HSE predicts that TiSi2-type titanium digermanide has a V/N of 16 Å^3/atom. Experimentally, it has a volume of 15.97 Å³/atom (diffraction).